First-principles data

According to r²SCAN, SrCaPt2Zn [Imm2] (remark: metallic, and in good metals electrons carry most of the heat) has a bulk over shear modulus of 2.31, a longitudinal sound speed of 3.79 km/s, a transverse sound speed of 1.99 km/s, a mean sound speed of 2.22 km/s, a Debye temperature of 235 K and a minimum lattice thermal conductivity of 0.55 W/(m K). According to r²SCAN, U2Co21B6 [#225] has a site moments (U) of -0.95 μB and a site moments (B) of -0.07 μB. According to r²SCAN, La2PtAl6Ge4 [#166] (remark: metallic, and in good metals electrons carry most of the heat) has a bulk over shear modulus of 1.71, a longitudinal sound speed of 5.20 km/s, a transverse sound speed of 2.98 km/s, a mean sound speed of 3.31 km/s, a Debye temperature of 356 K and a minimum lattice thermal conductivity of 0.81 W/(m K). According to r2SCAN+rVV10, Rb3CuTe2 [#167] has an electrons per atom (filled shells, Te 5p) of 5.2 and a band centre from the valence band top (filled shells, Te 5p) of -1.02 eV. According to r²SCAN, Mg2NbN3 [C2/m] has an energy above hull of 17 meV/atom, a cohesive energy of 5.26 eV/atom and a density of 4.88 g/cm³. At the r²SCAN level, KCuThS3 [#63] shows a band centre from the valence band top (filled shells, Th 5f) of -1.53 eV, an electrons per atom (filled shells, S 3p) of 4.7 and a band centre from the valence band top (filled shells, S 3p) of -2.42 eV. At the r2SCAN+rVV10 level, C10H22Cl2N2O4 [#2] shows a volume of 9.1 Å³/atom. As measured, it has a volume of 9.33 Å³/atom (120 K, diffraction). At the r²SCAN level, SrAg3Ga2 [#12] shows a mean Bader charge (Sr) of 1.40 e, a mean Bader charge (Ag) of -0.35 e and a mean Bader charge (Ga) of -0.18 e. According to r²SCAN, Ti4V3Co5 [#38] has a largest spin moment within a sphere of 0.36 μB. According to r²SCAN, Sr2Au6ZnAl [#12] has an interband ε2 (3 eV) of 5.3 and an interband ε2 (5 eV) of 4.3. According to r2SCAN+rVV10, Li2BaSnTe4 [#121] has a band centre from the valence band top (filled shells, Te 5s) of -10.50 eV, an electrons per atom (filled shells, Te 5p) of 4.9 and a band centre from the valence band top (filled shells, Te 5p) of -1.81 eV. According to r2SCAN+rVV10, C11H10Br2O2 [#2] has a distance to the next valence band of 0.14 eV. According to r²SCAN, Pt2Ga2Bi [#139] has an electrons per atom (filled shells, Pt 5d) of 9.0, a band centre from the Fermi level (filled shells, Pt 5d) of -3.74 eV, an electrons per atom (filled shells, Ga 4s) of 1.1, a band centre from the Fermi level (filled shells, Ga 4s) of -7.44 eV, an electrons per atom (filled shells, Ga 4p) of 2.0 and an electrons per atom (filled shells, Bi 6s) of 1.9. At the r²SCAN level, ordered SrZn2Ga0.5Al1.5 [#115] shows a reflectance (450 nm) of 52 %, a reflectance (550 nm) of 56 %, a reflectance (633 nm) of 53 % and a reflectance (650 nm) of 52 %. At the r²SCAN level, LaSc2MgPt2 [P-3m1] shows a volume of 22.0 Å³/atom. According to r2SCAN+U, Sr9Ni7O21 [#167] has a distance to the next valence band of its spin of 0.00 eV.